First-principles data

rhombohedral NaRb2TlF6 (sodium rubidium thallium fluoride) (R-3, #148) was studied in DFT-r2SCAN, where its volume equals 17.0 Å³ per atom. Cu3N (P6322) was studied in DFT-PBEsol, where its volume equals 10.6 Å³ per atom. Measurements on Cu3N (Pm-3m) find a volume of 13.87 Å³/atom (diffraction). Within PET-OMat-S (machine-learned potential), tetragonal Y2RuZn2 intermetallic (I4/mmm, #139) is found to have a volume of 20.5 Å³ per atom. Within optB88-vdW, PdSbAs (Pmn21) (+1.6% biaxial strain in the (001) plane) is found to have a volume of 23.0 Å³ per atom.